{"compound": "Al3CuPr", "space_group": "I4mm", "method": "r²SCAN", "CIE 1976 lightness": 80, "a* coordinate in CIELAB color space": 0.00, "CIE 1976 b* coordinate": 0.00, "chroma (C*_ab)": 0.00}
{"compound": "MoBa3NaO6", "space_group": "C2/c", "method": "r2SCAN+U", "T_C [K]": 4.2, "molecular-field ordering temperature [K]": 7.1, "Curie-Weiss temperature θ_CW [K]": 7.1, "magnon energy bandwidth [meV]": 8.7, "spin-wave stiffness coefficient [meV Å²]": 11, "A_ex [pJ/m]": 0.02}
{"compound": "VFeIrPt", "space_group": "Pmmm", "method": "r²SCAN", "D(E_F) with spin-orbit interaction [per eV per atom]": 0.49, "cohesive energy including spin-orbit coupling [eV atom⁻¹]": 5.67}
{"compound": "NpK2Br2Cl4", "space_group": "C2/m", "method": "r2SCAN+rVV10", "electron effective mass at 19° from the normal to the bc plane [m₀]": 6.8, "electron effective mass along b [m₀]": 12, "electron effective mass at 19° from the c axis [m₀]": 18}
{"compound": "NbRhO4", "space_group": "C2/m", "method": "r²SCAN", "volume per atom [Å3/atom]": 13.0}
{"compound": "Na5AuCl4", "space_group": "I4/mmm", "method": "r2SCAN+rVV10", "E_above_hull [meV/atom]": 74, "cohesive energy [eV atom⁻¹]": 3.18, "crystallographic density D_x [g cm⁻³]": 3.35, "formation energy E_f calculated with spin–orbit coupling (SOC) [eV atom⁻¹]": -1.690}
{"compound": "CuFeLi3H6", "space_group": "R-3m", "method": "HSE", "calculated energy gap [eV]": 3.29}
{"compound": "Ti3Pd2In3", "space_group": "P-62m", "method": "r²SCAN", "nearest-neighbour Ti–Pd distance [Å]": 2.72, "nearest-neighbour Pd–In distance [Å]": 2.88}
{"compound": "Cr2Pd9Bi", "space_group": "P4/mmm", "method": "r²SCAN", "average Bader charge of Cr [e]": 1.01, "average Bader charge of Pd [e]": -0.30, "average Bader charge of Bi [e]": 0.70}
{"compound": "fingerite (V6Cu11O26)", "method": "HSE", "calculated energy gap [eV]": 3.19, "experimental value": "V6Cu11O26 (P-1): band gap = 1.83 eV (film, spectroscopic ellipsometry)"}
{"compound": "ScCuCs2Cl6", "space_group": "Fm-3m", "method": "r2SCAN+rVV10 shifted to the HSE06 gap", "n_∞": 1.86, "high-frequency dielectric constant ε_∞": 3.44, "n at 589 nm": 1.90, "V_d": 25, "direct absorption onset at α = 1 μm⁻¹ [eV]": 3.81, "calculated absorption onset relative to the band gap [eV]": 0.07}
{"compound": "Eu2GeSe4", "space_group": "P21/m", "method": "r2SCAN+rVV10", "volume per atom [Å3/atom]": 26.9, "experimental value": "Eu2GeSe4 (P21): volume = 28.02 Å³/atom (diffraction)"}